(100)-oriented Ca2CuZnAl2Sb2O12 surface (#86)
functional: DFT (r2SCAN)
surface formation energy: 1.6 J/m²

γ-Ni2SiO4, temperature: 300
functional: Boltzmann equation in the hybrid HSE06
average phonon linewidth-to-frequency ratio at 300 K from the Boltzmann transport equation with HSE06: 1.00 %
coherence fraction κC/κL at 300 K (HSE06, BTE): 1.73 %

TiReO4 (#13)
functional: r2SCAN+rVV10
volume per atom: 10 Å3/atom

Y4Bi3Te3 (P4mm)
functional: r2SCAN+rVV10
magnetization M: 0.0 μB per atom

CaY3Se4 (Pm-3m)
functional: DFT (r2SCAN)
G-modulus: 44 GPa
Young's modulus: 110 GPa

Sr3Fe3NbSi2O14 (P321)
functional: r2SCAN+U
remark: the magnetic order is undecided
largest site-resolved magnetic moment: 3.82 Bohr magnetons
μ_0M_s: 0.19 T
energy by which FM order is favored over the best competing order: -24 meV per magnetic atom
observed: ordered moment = 3.87 μB (for Fe, 1.8 K, neutron powder diffraction)

MnP-type WP (#62)
functional: DFT (r2SCAN)
D_calc: 12.27 g/cm3
decomposition energy (negative if stable): 34 meV per atom
cohesive energy (E_coh): 6.07 eV atom⁻¹
D(EF): 0.37 per eV per atom
observed: density = 12.365 g/cm³ (X-ray)

MgV2B6 (#191), spin-orbit: if heavy
functional: phonons alone in r2SCAN, at 300 K
ρph(300 K) from r2SCAN with any SOC correction: 19.56 μΩ·cm
electron MFP at 300 K (r²SCAN, incl. SOC correction if any): 6.6 nm

NiPt3S4 (P42/m), temperature: 300
functional: DFT (r2SCAN)
LTC in the direction of easiest heat flow at 300 K from the phonon Boltzmann equation at the r2SCAN level: 28.28 W/m-K
average lattice thermal conductivity κL at 300 K without isotope scattering (Boltzmann transport equation, r2SCAN): 27.75 W/m-K
proportion of the scattering of heat-conducting phonons due to four-phonon processes at 300 K with the r²SCAN meta-GGA: 10 %
thermal-conductivity-weighted median phonon mean free path at 300 K from r2SCAN BTE calculations: 198.9 nm
κL along a at 300 K (BTE, r2SCAN): 28.28 W/m-K
lattice thermal conductivity along the b axis at 300 K (BTE, r2SCAN): 28.28 W/m-K

ScW2C3 (#12)
functional: DFT (r2SCAN)
heat of formation: -0.3 eV atom⁻¹

Cd2Hf7O16 (#148)
functional: hybrid DFT (HSE06)
calculated lowest direct bandgap: 4.39 eV
calculated Eg^SOC: 4.35 eV

PrOs2Si2 (I4/mmm)
functional: DFT (r2SCAN)
remark: 4f levels left out
calculated energy band gap: 0.0 eV